Formula  Symmetry  measured  Method  Theoretical Eg^dir [eV]
CdSnO3 (cadmium metastannate)  C2/m, #12  CdSnO3 (Pnma): optical gap = 3.0 eV (at an unstated temperature)  WC  0.670